Simulation summary

Bi4Te3SeS2 (Cm) was studied in HSE06+D3, where its mixing energy relative to Bi2Te2S and Bi2Se2S in the C2/m structure equals 2.786 meV atom⁻¹.
The (100) surface of Hf3Al2 (P42/mnm) (3.7 Å film) was studied in HISS (remark: doubtful: it includes the strain energy of another functional's geometry), where its γ_surf equals 2.26 J/m².
Within r²SCAN, the point defect Cr_i^{0} in CrSnO2 (P63/mmc) (32-atom supercell) is found to have a maximum host-atom displacement of 0.375 Å.
Au substituting for Sn in SnGaF5 (C2/c) (1 in 4) was studied in r²SCAN, where its calculated maximum gap around the Fermi energy equals 3.092 eV and its calculated ε(lowest unoccupied) − ε(highest occupied) equals 0.161 eV.
the Cr3N2(0001) surface (R-3c) (4.7-Å-thick slab) was studied in r²SCAN, where its D(E) averaged from about 0.2 eV below to about 0.2 eV above E_F equals 0.749 states/eV per atom.
Within PET-OMat-S (machine-learned potential), the (11-20) surface of Co2AgAl (P3m1) (5.4 Å film) is found to have a γ_surf of 1.30 J/m².
Within HSE, Ag2AlGaS2Te2 (C2) is found to have a crystal density of 5.062 g/cm3, an average nearest-neighbour interatomic distance of 2.457 Å, a lattice parameter a of 8.634 Å, a unit-cell parameter b of 11.13 Å, a length of lattice vector c of 5.926 Å and an angle between the a and c axes of the conventional cell of 133.3 deg.
dihafnium silicide (Hf2Si) (P-62m) was studied in HSE, where its D(E) averaged from about 0.2 eV below to about 0.2 eV above E_F equals 0.291 states/eV per atom.
The point defect Pt_Li in LiLa2FeO6 (R-3) (1 out of 4) was studied in HSE (remark: not the ground state), where its ΔE_sub equals 0.64 eV.
The point defect Sr_Bi^{0} in Sr2Sc2Bi2S (I4/mmm) (35-atom supercell) was studied in GGA-PBEsol, where its D(E) averaged from about 0.4 eV below to about 0.4 eV above E_F equals 1.006 states/eV per atom.
A two-dimensional crystal of MoReS4 (Pc) (1-layer slab) was studied in optB88-vdW, where its calculated band gap equals 0.00 eV.
Within r2SCAN+D3(BJ), the point defect Zn_Si^{0} in Nb4ZnSi (P4/mcc) (24-atom supercell, referenced to the pure elements) is found to have a formation energy of 1.95 eV.
Within HISS, MgAu6Zn5 (Immm) is found to have a D(E) averaged from about 0.4 eV below to about 0.4 eV above E_F of 0.189 states/eV per atom.
Within DFT-LDA, Hf3S5Te (P3m1) (remark: doubtful) is found to have a D(E) averaged from about 0.4 eV below to about 0.4 eV above E_F of 0.198 states/eV per atom.
Within r2SCAN+D4, the point defect Sb_Mg (site 2 of 2) in Mg2ZnS3 (Cc) (1 out of 12) is found to have a total magnetization of the cell of 1 μB and a largest atomic spin magnetic moment of 0.330 μB.
the YbHgSn(11-20) surface (P63mc) (4.8-Å-thick slab) was studied in HSEsol (remark: doubtful: the cells may differ in a second way, such as a distortion that only some of them made, so their differences needn't come from the stated change), where its electron work function equals 4.08 eV.
Within GGA-PBEsol, CsKNa2SeTe (P4mm) is found to have a lattice parameter a of 4.946 Å, a length of lattice vector c of 8.256 Å, a crystal density of 3.491 g/cm3, an average nearest-neighbour interatomic distance of 3.212 Å, a mean K–neighbor distance (9 nearest neighbors) of 3.760 Å and a mean Cs–neighbor distance (9 nearest neighbors) of 3.674 Å.
Within rMS-RPBEl, Nb5S4 (I4/m) is found to have a D(E) averaged from about 0.4 eV below to about 0.4 eV above E_F of 0.483 states/eV per atom.
Within r²SCAN, the point defect Mn_In in indium bismuthide (InBi) (P4/nmm) (1 out of 16) is found to have a spin polarization ratio near the Fermi energy of 6.32 %, a total magnetization of the cell of 4.431 μB and a largest atomic spin magnetic moment of 4.528 μB.
Zr3Pd4SbPAs2 (Fmm2) was studied in GGA-PBEsol, where its E_f equals -0.73 eV/atom.
the Ti3VC3(001) surface (Cmcm) (10.8-Å-thick slab) was studied in r²SCAN, where its γ_surf equals 1.80 J/m².
Ti4MnSe8 (F-43m) was studied in PET-OMat-S (machine-learned potential), where its E_f equals -1.01 eV/atom.
Within r2SCAN+SOC, cubic perovskite BaMoO3 (Pm-3m) is found to have a D(E) averaged from about 0.4 eV below to about 0.4 eV above E_F of 0.405 states/eV per atom.
Within GGA-PBEsol, the Cu2Sb-type manganese aluminum germanide(100) surface (P4/nmm) (9.6-Å-thick slab) is found to have a γ_surf of 1.63 J/m².
Within HSE, Cl substituting for S in LaSO (Cmce) (12.5% Cl) (remark: doubtful: a missing or small moment may come from starting with too little spin, or none) is found to have a calculated maximum gap around the Fermi energy of 1.714 eV, a calculated ε(lowest unoccupied) − ε(highest occupied) of 0.000 eV, a total magnetization of the cell of 0.000 μB and a largest atomic spin magnetic moment of 0.000 μB. As measured, LaSO (Cmce) has an optical gap of 2.56 eV (the onset of absorption within the sulphur pairs, at an unstated temperature, by diffuse reflectance, on a powder).
Within HSEsol, Mg2YPd4Al (R-3m) is found to have a D(E) averaged from about 0.4 eV below to about 0.4 eV above E_F of 0.314 states/eV per atom.
Within r2SCAN-L, La2Ta4Si3GeC2 (I4mm) is found to have a D(E) averaged from about 0.4 eV below to about 0.4 eV above E_F of 0.532 states/eV per atom.
Th4PNAs2O2 (Pm) was studied in HSE (remark: doubtful: it includes the strain energy of another functional's geometry), where its mixing energy relative to Th2NAsO and Th2PAsO in the P2/m structure equals 68.03 meV atom⁻¹.
Within r²SCAN, the Ti2V2GaS8(110) surface (Imm2) (9.7-Å-thick slab) is found to have a D(E) averaged from about 0.2 eV below to about 0.2 eV above E_F of 0.144 states/eV per atom, a spin polarization ratio near the Fermi energy of 76.12 % and a largest atomic spin magnetic moment of 1.974 μB.
Within HSE12, the point defect O_i^{0} in NbMo6 (R-3) (35-atom supercell) is found to have a D(E) averaged from about 0.4 eV below to about 0.4 eV above E_F of 0.412 states/eV per atom.
Within PET-MAD-S 1.6 (machine-learned potential), the MgAg2Cu(100) surface (I4/mmm) (10.0-Å-thick slab) is found to have a γ_surf of 1.13 J/m².
the Au3Ge2(100) surface (P-1) (9.8-Å-thick slab) was studied in HSE, where its D(E) averaged from about 0.2 eV below to about 0.2 eV above E_F equals 0.317 states/eV per atom.